Calculated properties

## W2MoS6, isolated sheet, -1% biaxial strain in its plane
PBEsol results
remark: doubtful
electron effective mass m*: 0.73 m_e

## FeNO4 (Cmcm)
PBE+U results
largest local magnetic moment (spin contribution): 4.280 μ_B

## MnP2GeS6, isolated sheet, on the lattice of MnP2GeSe6
PBE results
VBM depth below vacuum: 5.8 eV

## Cs6OCl4 (R-3c), +2% uniaxial strain along [0001]
PBEsol results
remark: doubtful
hole eff. mass (directional harmonic avg.): 5.374 m_e

## β-Ge3N4 (P63/m)
PBE results
electron effective mass m*: 0.23 m_e

## MgLa2TiO6 (R-3)
SevenNet-l3i5 (machine-learned potential) results
mean atomic volume: 12 Å3/atom
experimental value: MgLa2TiO6 (P21/c): volume = 12.10 Å³/atom (diffraction)

## ordered Mg0.5Zn0.5O (P3m1)
PBEsol results
mean atomic volume: 12 Å3/atom

## ScInGa2O6 (R3)
WC results
computed lowest direct bandgap: 2.554 eV

## HfNbN2 (I41/amd)
PET-OMAD-S (machine-learned potential) results
lowest Γ-point phonon frequency excluding acoustic modes (imaginary reported as negative): -165.5 1/cm

## InOF (Fddd), +1.5% biaxial strain in the (010) plane
PET-OMat-S (machine-learned potential) results
strain energy: 3.228 meV/atom
direction-averaged in-plane stress σip (positive for tension): 2.598 GPa

## VO2 (vanadium(IV) oxide), isolated sheet
PBEsol results
remark: without LO-TO splitting
maximum zone-center phonon frequency (no LO-TO splitting): 734 1/cm

## SrPbTi2O6 (Pmn21)
r2SCAN results
mean atomic volume: 12 Å3/atom

## CdCoF4 (Cmmm), +1.5% shear strain between [001] and [100]
SevenNet-0 (machine-learned potential) results
strain energy: 0.294 meV/atom
shearing stress (τ): 0.445 GPa

## NaCuH2O2 (C2)
PBEsol results
unit-cell edge length a: 6.077 Å
b: 6.077 Å
cell length c: 2.941 Å
crystal density: 3.686 g/cc
mean distance to the closest neighbouring atom: 1.396 Å
conventional unit cell angle β: 90.27 degrees

## ordered W0.5Mo0.5Te2 (P-6m2)
GW (G₀W₀@PBE) results
computed lowest direct bandgap: 1.263 eV

## Sc2Ni2N3Cl3 (P-6m2)
r2SCAN results
remark: doubtful: it includes the strain energy of another functional's geometry
formation energy from the elements: -0.8 eV atom⁻¹

## ordered Sc0.5Al0.5N (Imma)
LDA results
crystal density: 4.307 g/cc
mean distance to the closest neighbouring atom: 2.094 Å
unit-cell edge length a: 6.035 Å
b: 8.496 Å
cell length c: 6.013 Å

## ZnZrO3 (zinc zirconate) (R3c), on the lattice of ZnTiO3
PBE results
mean distance to the closest neighbouring atom: 1.963 Å
mean Zr-site bond distance (CN = 3): 1.996 Å

## Ir2CoNiSi4 (Pm), +5.4% shear strain between [001] and [010]
MACE-MPA-0 (machine-learned potential) results
strain energy: 15.45 meV/atom
shearing stress (τ): 6.781 GPa

## W2SiGe3 (Amm2)
PET-OMat-S (machine-learned potential) results
formation energy from the elements: 0.0 eV atom⁻¹

## Li3As (Fm-3m)
PBE results
polycrystalline shear modulus in the Voigt-Reuss-Hill approximation: 32.33 GPa
Young's modulus (Voigt–Reuss–Hill average): 76.06 GPa
elastic tensor component C11: 57.76 GPa
elastic tensor component C12: 29.87 GPa
elastic tensor component C44: 56.14 GPa

## SiGe3C4 (P-43m), -3% biaxial strain in the (111) plane
HSE06@PBE results
computed lowest direct bandgap: 2.340 eV

## HgFeAl4S8 (F-43m)
MACE-MPA-0 (machine-learned potential) results
polycrystalline shear modulus in the Voigt-Reuss-Hill approximation: 33.17 GPa
Young's modulus (Voigt–Reuss–Hill average): 87.99 GPa
elastic tensor component C11: 108.2 GPa
elastic tensor component C12: 72.56 GPa
elastic tensor component C44: 50.24 GPa
Voigt-Reuss-Hill Poisson ratio ν_VRH: 0.326

## AgCuCl2 (R-3m), at 8 GPa
PBE results
computed lowest direct bandgap: 0.327 eV